Crystal, Space group, Method, Result, expt.
ThFe12, #191, r2SCAN meta-GGA, mean atomic volume 13 Å3/atom, -
VReTcP, #82, GGA-PBE, magnetic moment per atom 0.0 μB per atom, -
cadmium thiogallate (CdGa2S4), #164, r2SCAN meta-GGA, magnetic moment per atom 0.0 μB per atom, -
ordered Cs0.5Rb0.5SnI3, #6, HSEsol, calculated band gap 2.6 eV, "Cs0.5Rb0.5SnI3 (alloy, Pnma): band gap 1.5 eV (film, photoluminescence peak)"
NaIr2As2, #139, r2SCAN meta-GGA, magnetic moment per atom 0.0 μB per atom, -
Co3NiBeB3, P21/m, GGA-PBEsol, E_form -0.4 eV atom⁻¹, -
Li13Ni2N5, #164, r2SCAN meta-GGA, mean atomic volume 11 Å3/atom, -
layered antiperovskite Li7O2Br3, -, G0W0 with the Bethe-Salpeter equation (from r2SCAN), energy of the lowest-lying direct excitonic state at the G₀W₀+BSE level 6.73 eV; calculated excitonic binding energy entering the optical bandgap 0.73 eV, -
MnAlO(PO4), C2/m, r2SCAN meta-GGA, magnetic moment per atom 0.0 μB per atom, -
SbTeF, #38, r2SCAN+D4, volumetric mass density 5.73 g cm⁻³, -
TaNbReB, Amm2, r2SCAN meta-GGA, mean atomic volume 14 Å3/atom, -
LiTmAu2, Fm-3m, GGA-PBE, volumetric mass density 12.06 g cm⁻³; E_hull (compound itself excluded from the hull) 5 meV per atom; electronic DOS g(EF) 0.67 per eV per atom, -